- Cs2RbCd12As9 (space group Cmmm): PET-MAD-S 1.6 (machine-learned potential) volume per atom 28 Å³/atom
- Sc4SbTe4 (space group C2/m): HISS volume per atom 28 Å³/atom
- C2H6Cd (space group P21/c), at a pressure of 6 GPa: PET-OMAD-S+D3(BJ) (machine-learned potential) (remark: doubtful: it relaxed to a cell whose proportions differ from the given one's by over 8%) volume per atom 7 Å³/atom; vs expt.: C2H6Cd (P21/c) at ambient pressure: volume = 11.16 Å³/atom (150 K, diffraction)
- YCuSi (space group P4/nmm), at a pressure of 1.5 GPa: TM volume per atom 18 Å³/atom; vs expt.: YCuSi (P63/mmc) at ambient pressure: volume = 18.49 Å³/atom (diffraction)
- ZrNb3Se8 (space group R-3m): GFN1-xTB (tight binding) (remark: doubtful: it relaxed to a cell whose proportions differ from the given one's by over 8%) volume per atom 19 Å³/atom
- Cd3ZnS2Te2 (space group R3m), +1% biaxial strain parallel to (0001): optB88-vdW volume per atom 30 Å³/atom
- CuSiO3 (space group R3c): mBEEF volume per atom 8 Å³/atom; vs expt.: CuSiO3 (R-3): volume = 15.50 Å³/atom (diffraction)
- MnPt2Co3 (space group C2/m): MACE-MPA-0 (machine-learned potential) volume per atom 13 Å³/atom